Simulation summary

BLYP run on Cu6 In1 Sn1 (space group P4/mmm, tetragonal), at the lattice parameters of Ag6InSn finished: theoretical energy band gap = 0.0 eV
HSE06 run on Al2 Ce1 O6 Pb1 (space group R32, rhombohedral) finished: theoretical energy band gap = 1.2 eV
GW (G0W0 from PBE) run on Al4 As3 Sb1 (space group Cm, monoclinic), biaxial ε_∥ = +4.5%, (010) plane finished: theoretical energy band gap = 1.1 eV
vdW-DF-cx run on Br1 Cs2 F1 (space group R-3m, rhombohedral) finished: theoretical energy band gap = 4.7 eV
PBE run on As1 Co6 P3 Sc1 (space group P-6m2, hexagonal) finished: theoretical energy band gap = 0.0 eV
PBE run on Au1 La2 Zn1 (space group P4/mmm, tetragonal), biaxial ε_∥ = +2.4%, (001) plane finished: theoretical energy band gap = 0.0 eV
GW (G0W0 from PBE) run on tungstenite (WS2) (space group P63/mmc, hexagonal) finished: theoretical energy band gap = 1.5 eV; vs lab value: band gap = 1.35 eV (indirect)
HSE06@PBE run on Mg1 O4 Zn3 (space group I-42m, tetragonal), under biaxial strain of +1.5% in the (001) plane, other dimensions fixed finished: theoretical energy band gap = 2.9 eV; vs lab value: Mg0.25Zn0.75O (alloy, wurtzite, P63mc): band gap = 3.8 eV (film, 300 K, optical absorption)
LDA run on lacunar spinel V4GaS8 (space group F-43m, cubic) finished: theoretical energy band gap = 0.0 eV; vs lab value: band gap = 0.26 eV (cubic lacunar spinel, single crystal, 300 K, infrared reflectivity)
rev-vdW-DF2 run on Zr2S3Te (space group P3m1) finished: theoretical energy band gap = 0.0 eV
HSE06@PBE run on Ga6 S2 Se3 Te1, sheet finished: theoretical energy band gap = 2.9 eV
LDA run on Bi2 Cd2 Te5 (space group P-3m1, trigonal), ε_[1-100] = +1.5%, uniaxial finished: theoretical energy band gap = 0.0 eV
HSEsol run on HgTe (space group P3221) finished: theoretical energy band gap = 0.7 eV; vs lab value: HgTe (zincblende, F-43m): band gap = 0.0 eV (298 K, zero-gap, direct)
LDA run on cubic AlAs finished: theoretical energy band gap = 1.4 eV; vs lab value: band gap = 2.16 eV (298 K)
PBE0@PBE run on Ge6 Hf1 Si5 (space group Cm, monoclinic) finished: theoretical energy band gap = 1.3 eV
GLLB-SC run on CuInGeS4 (space group I-4), -1.2% biaxial strain in the (001) plane finished: theoretical energy band gap = 2.4 eV
r²SCANh run on As1 F1 Sn1 (space group F-43m, cubic), P = 6 GPa (remark: doubtful: the run may have ended in a false, metastable or unconverged electronic or spin state) finished: theoretical energy band gap = 0.3 eV
HSE06@PBE run on O2 Sn1 Zn1 (space group P21/m, monoclinic) finished: theoretical energy band gap = 2.1 eV
PBEsol0 run on CuAg2TeS3I (space group Cm) finished: theoretical energy band gap = 2.0 eV
rSCAN run on Rh1 Ru2 (space group Cmcm, orthorhombic), under biaxial strain of -3% in the (100) plane, other dimensions fixed finished: theoretical energy band gap = 0.0 eV
RPBE run on Mg2 O6 Si1 Sn1 (space group R3, rhombohedral) finished: theoretical energy band gap = 3.5 eV
BLYP run on Al1 O3 Y1 (space group P3m1, trigonal) (remark: doubtful: it relaxed to a cell whose proportions differ from the given one's by over 8%) finished: theoretical energy band gap = 2.5 eV
PBEsol run on Co12 Nb1 Ti3 (space group Cmmm, orthorhombic), P = 2.5 GPa finished: theoretical energy band gap = 0.0 eV
B3LYP run on C2 Si1 Sn1 (space group P63mc, hexagonal), ε_[0001] = -1.5%, uniaxial finished: theoretical energy band gap = 2.6 eV
LDA run on In2 S1 Se1 (space group R3m, rhombohedral), ε_[0001] = -0.75%, uniaxial finished: theoretical energy band gap = 0.3 eV
GFN1-xTB (tight binding) run on C5 Ge1 Si4 (space group I-4m2, tetragonal), at the lattice parameters of SnSi4C5 finished: theoretical energy band gap = 2.0 eV
HSE06 run on Mo1 S2 Se2 W1 (space group P-3m1, trigonal) finished: theoretical energy band gap = 0.8 eV; vs lab value: Mo1 S2 Se2 W1 (alloy, P63/mmc): optical gap = 1.74 eV (nanostructure, UV-Vis absorbance)
HSEsol run on F4 Pb1 (space group I4/mmm, tetragonal), P = 8 GPa finished: theoretical energy band gap = 3.7 eV
HSE06@PBE run on galena (PbS) (space group Fm-3m), +1% biaxial strain in the (001) plane, other dimensions held finished: theoretical energy band gap = 0.9 eV; vs lab value: unstrained PbS (NaCl type, Fm-3m): band gap = 0.42 eV (300 K, direct)
PBE+D3(BJ) run on Sc4 Te3 (space group R-3m, rhombohedral) finished: theoretical energy band gap = 0.0 eV
PBE run on Co2 Ni2 Si5 Zr3 (space group Pmm2, orthorhombic) finished: theoretical energy band gap = 0.0 eV
HSE06+D3(BJ) run on wurtzite CdO (space group P63mc, hexagonal) finished: theoretical energy band gap = 1.1 eV; vs lab value: CdO (Fm-3m): band gap = 0.8 eV